{"formula": "monoclinic BaBiO3", "sg": "C2/m, No. 12", "case": "under 3 GPa", "xc": "HSE06", "volume [Å³ per atom]": 16, "experiment": "BaBiO3 (C2/m) at ambient pressure: volume 16.35 Å³/atom (diffraction)"}
{"formula": "tetragonal CrSn2", "sg": "I4/mcm, No. 140", "xc": "PBEsol", "energy of formation [eV per atom]": 0.1}
{"formula": "orthorhombic Sr2InBi5", "sg": "Cmmm, No. 65", "xc": "r²SCAN", "volume [Å³ per atom]": 32}
{"formula": "MgO", "xc": "r²SCAN", "calculated smallest direct gap [eV]": 5.729, "experiment": "band gap 7.8 eV"}
{"formula": "rhombohedral Ca2Rh3Pt", "sg": "R-3m, No. 166", "case": "under 5 GPa", "xc": "r²SCAN", "lattice constant a [Å]": 5.254, "lattice constant c [Å]": 13.03, "density [g/cm³]": 9.340, "mean distance to the nearest neighbour [Å]": 2.783, "shortest distance from Pt to its first shell of neighbours [Å]": 2.649, "longest distance from Pt to its first shell of neighbours [Å]": 2.649}
{"formula": "rhombohedral CoNi3Si4", "sg": "R3, No. 146", "case": "+2% biaxial strain parallel to (11-20)", "xc": "r²SCAN", "volume [Å³ per atom]": 11}
{"formula": "tetragonal ordered MgS0.5Se0.5", "sg": "I41/amd, No. 141", "xc": "revTPSS", "remark": "doubtful: it includes the strain energy of another functional's geometry", "energy of formation [eV per atom]": -1.5}
{"formula": "cubic Ti3Ag", "sg": "Pm-3m, No. 221", "xc": "PBEsol", "remark": "without LO-TO splitting", "top optical phonon [cm⁻¹]": 253}
{"formula": "orthorhombic Ti3MoZn2", "sg": "Cmmm, No. 65", "xc": "LDA", "remark": "doubtful: it includes the strain energy of another functional's geometry", "energy of formation [eV per atom]": -0.2}
{"formula": "tetragonal NaClF", "sg": "I4/mmm, No. 139", "xc": "HSEsol", "calculated smallest direct gap [eV]": 3.713}
{"formula": "Mn3WO6", "sg": "R-3", "case": "-1.5% uniaxial strain along [11-20]", "xc": "rSCAN", "remark": "not the ground state; doubtful", "mean electron mass [electron masses]": 1.77}
{"formula": "trigonal KZnInCl6", "sg": "P312, No. 149", "xc": "DD-r²SCANH", "calculated band gap [eV]": 7.0}
{"formula": "monoclinic AgInSn", "sg": "C2/m, No. 12", "case": "uniaxial strain ∥ [001]: -2%", "xc": "HSE06", "remark": "doubtful: it relaxed to a cell whose proportions differ from the given one's by over 8%", "volume [Å³ per atom]": 25}
{"formula": "tetragonal Sn5SSe3Te", "sg": "I4mm, No. 107", "case": "uniaxial strain ∥ [001]: +2%", "xc": "HSE03", "calculated band gap [eV]": 0.2}
{"formula": "AgCuCdSiS4", "sg": "I-4", "xc": "r²SCAN", "lattice constant a [Å]": 5.556, "lattice constant c [Å]": 10.66, "density [g/cm³]": 4.444, "mean distance to the nearest neighbour [Å]": 2.264}
{"formula": "NiSeS", "sg": "P213", "xc": "r²SCAN", "reflectance at 589 nm [%]": 48.11, "refractive index at 589 nm": 3.730, "extinction coefficient at 589 nm": 2.526, "refractive index at 193 nm": 2.189, "extinction coefficient at 193 nm": 1.516}